Calculated properties

compound, space group, case, functional, result, observed
rhodochrosite (manganese carbonate), -, -, "BEEF-vdW, Reuss's bound, as under hydrostatic pressure", bulk modulus 86 GPa, bulk modulus 107 GPa
YAB (YAB), -, -, PBE0, theoretical least direct gap 8.23 eV, optical gap 7.5 eV (ultraviolet transmission cutoff)
BaCuTeF, P4/nmm, -, r2SCAN+D3, formation energy -2.15 eV/atom, -
1T-zirconium disulfide, -, -, OFR2, volume 23.1 Å³/atom, -
γ-silicon nitride, #227, using the r²SCAN-relaxed structure, PBEsol-1/2, theoretical least direct gap 5.54 eV, "band gap 4.8 eV (cubic spinel, powder, soft X-ray absorption and emission spectroscopy)"
mercurous chloride (HgCl), #139, -, DFT-PBE, formation energy -0.59 eV/atom, formation enthalpy -265.2 kJ/mol for Hg2Cl2 (compiled standard thermodynamic table)
chalcopyrite copper indium telluride, -, -, B3LYP, formation energy -0.47 eV/atom, formation enthalpy -107.1 kJ/mol
aluminum (Al), -, -, revPBE, bulk modulus 77 GPa, "bulk modulus 76.9 GPa (face-centred cubic, literature experiment)"
thallium selenoiodide (Tl6SeI4), #128, -, revPBE+D3, lattice constant a 9.178 Å; lattice constant c 9.722 Å, "a = 9.18, c = 9.68 Å"
InAlP2, I-42d, on the r2SCAN structure, hybrid DFT (HSE06), theoretical least direct gap 2.35 eV, "Al0.5In0.5P (alloy, F-43m): smallest direct gap 2.61 eV (film, 6e+17 carriers per cm³, p-type cladding layer in laser structure, photoreflectance)"
B2 cobalt aluminide, #221, -, DFT (LDA), net magnetic moment 0.00 μB/atom, -
matlockite-type lead fluorobromide, -, -, revPBE+D3, isotropic shear modulus 18.3 GPa; isotropic Young's modulus 48.5 GPa; isotropic Poisson's ratio 0.321; elastic constant C11 72.4 GPa; elastic constant C12 39.4 GPa; elastic constant C13 36.1 GPa, -
rock-salt cadmium oxide, -, -, revPBE, longitudinal speed of sound 4.72 km/s; transverse speed of sound 2.33 km/s; Debye temperature 324 K, Debye temperature 415 K (cubic)
CaMg2Bi2, #164, -, PBE0, formation energy -0.70 eV/atom, -
CsCl-type TlBr, Pm-3m, -, BEEF-vdW, bulk modulus 16 GPa, bulk modulus 22.5 GPa
BiMn2O5, #55, -, "r2SCAN, Reuss's bound, as under hydrostatic pressure", bulk modulus 138 GPa, bulk modulus 138 GPa (synchrotron powder XRD in diamond anvil cell)
GdCd4O(BO3)3, #8, using the r²SCAN-relaxed structure, LC-ωPBE, theoretical least direct gap 9.29 eV, -
A15 trimolybdenum silicide, -, -, revTPSS, lattice constant a 4.869 Å, a = 4.898 Å (A15)
CsSmGeSe4, #19, -, vdW-DF2, lattice constant a 7.023 Å; lattice constant b 7.351 Å; lattice constant c 18.863 Å, "a = 6.707, b = 7.067, c = 18.334 Å (298 K, diffraction, on the paper's own axes)"
ScCu2, #139, -, hybrid DFT (HSE06), volume 15.2 Å³/atom, -
CaMn2O4, #57, -, hybrid DFT (HSE06), formation energy -2.30 eV/atom, -
olivine-type cadmium orthogermanate, -, -, vdW-DF3-opt2, formation energy -1.50 eV/atom, -
disilicon dinitride oxide (Si2ON2), #36, -, "r2SCAN, Reuss's bound at 300 K", bulk modulus 141 GPa, -
full-Heusler Co2MnSn, -, -, B3LYP, lattice constant a 6.213 Å, a = 6 Å (L2_1 full Heusler)